Computed values

crystal, space group, functional, volume [Å³/atom], measured
Ba3 Bi2 O9 Te1, P3̄c1, r2SCAN+rVV10, 16.3, volume = 16.41 Å³/atom (diffraction)
diaspore (AlO(OH)), -, HSEsol, 7.2, volume = 7.37 Å³/atom (diffraction)